First-principles data

HfZrGe$_2$O$_8$ (C2/m, no. 12) was studied in DFT (PBEsol), where its static dielectric constant κ equals 22.3.
Within DFT (PBEsol), H$_8$NC$_3$Cl (P2$_1$/c, no. 14) (-1.2% axial strain in the [010] direction) is found to have a static dielectric constant κ of 4.1.
BeMg2Se2Te (P3m1) was studied in DFT (PBEsol), where its static dielectric constant κ equals 7.9.
BeAl$_2$SiN$_4$ (I$\bar{4}$2m, no. 121) was studied in DFT (PBEsol), where its static dielectric constant κ equals 8.9.
Within DFT (PBEsol), YInCO (P6$_3$mc, no. 186) (remark: doubtful) is found to have a static dielectric constant κ of 21.0.
β-UCdO$_4$ (+2.4% axial strain in the [001] direction) was studied in r2SCAN meta-GGA, where its static dielectric constant κ equals 15.4.
Within DFT (PBEsol), MgBeGe$_2$P$_4$ (I$\bar{4}$, no. 82) (remark: doubtful) is found to have a static dielectric constant κ of 12.5.
Within DFT (PBEsol), chalcopyrite LiInTe$_2$ is found to have a static dielectric constant κ of 10.0. As measured, it has a static permittivity of 7.9 (tetragonal).
Within DFT (PBEsol), BaMgPH (P4/nmm, no. 129) is found to have a static dielectric constant κ of 14.9.
CdZn$_6$Se$_7$ (R3m, no. 160) was studied in DFT (PBEsol) (remark: doubtful), where its static dielectric constant κ equals 10.6.
Within DFT (PBEsol), Ba2LaSbO6 (R-3) (-0.5% biaxial strain in the (0001) plane) is found to have a static dielectric constant κ of 24.0. Measurements on unstrained Ba2LaSbO6 (R-3) find a static permittivity of 15.8 (polycrystal, resonant modes of a filled microwave cavity).
Within DFT (PBEsol), SrCaTi$_2$N$_4$ (P4mm, no. 99) (remark: doubtful) is found to have a static dielectric constant κ of 35.4.
Within DFT (PBEsol), CuAu-ordered Ga$_2$PAs (P$\bar{4}$m2, no. 115) (biaxially strained by +2% in the (001) plane) (remark: doubtful: the k-mesh, or the interpolation on it, may be too coarse) is found to have a static dielectric constant κ of 15.0.
antiferrodistortive SrTiO$_3$ (-3% (001) biaxial strain, out-of-plane dimension fixed) was studied in DFT (PBEsol) (remark: doubtful), where its static dielectric constant κ equals 249.4. Experiment gives unstrained SrTiO3 (tetragonal perovskite, I4/mcm) a static permittivity of 20000 (4 K, low-temperature saturation value, quantum paraelectric).
Within DFT (PBEsol), GaAl$_4$N$_5$ (I$\bar{4}$, no. 82) (under uniaxial strain of +3% in the [110] direction, other dimensions fixed) is found to have a static dielectric constant κ of 9.2.
AgAlTe$_2$ (Pna2$_1$, no. 33) was studied in DFT (PBEsol) (remark: doubtful), where its static dielectric constant κ equals 10.5.
Within DFT (PBEsol), PbSiO3 (P2/c) is found to have a static dielectric constant κ of 15.1.
CsAlF$_4$ (P4/mbm, no. 127) (fixed RbAlF$_4$ cell) was studied in DFT (PBEsol), where its static dielectric constant κ equals 6.0.
Within DFT (PBEsol), lithium niobate-type MgTiO$_3$ is found to have a static dielectric constant κ of 23.6. As measured, MgTiO3 (R-3) has a static permittivity of 16.5 (ceramic, microwave frequency, sintered at 1350 C, slow cooled).
Ba4Ta2O9 (P63/m) (+2.4% uniaxial strain along [1-100]) was studied in DFT (PBEsol), where its static dielectric constant κ equals 18.8.
Within DFT (PBEsol), Al$_2$Se$_3$S$_2$ (Cm, no. 8) is found to have a static dielectric constant κ of 18.5.
Within DFT (PBEsol), GeSiO$_4$ (I4$_1$md, no. 109) (biaxially strained by -3% in the (001) plane) is found to have a static dielectric constant κ of 11.5.
AsBrSr2 (R-3m) was studied in DFT (PBEsol), where its static dielectric constant κ equals 13.1.
Mg$_2$SnSiN$_4$ (I$\bar{4}$, no. 82) (biaxially strained by -4.5% in the (001) plane) was studied in DFT (PBEsol), where its static dielectric constant κ equals 9.1.